First-principles data

rhombohedral tungsten(IV) sulfide by PBE+D3(BJ) -> mean atomic volume 17.4 A^3/atom; vs experimental value: volume = 17.74 Å³/atom (diffraction)
HfSe2 (P63/mmc) by rev-vdW-DF2 -> mean atomic volume 24.9 A^3/atom
Zr₂NbN₃ (No. 71), (001) plane strained biaxially by -1.2% by GGA-PBE -> mean atomic volume 11.5 A^3/atom
rhombohedral Bi (R-3m) by r²SCAN -> mean atomic volume 36.6 A^3/atom; vs experimental value: volume = 35.39 Å³/atom (diffraction)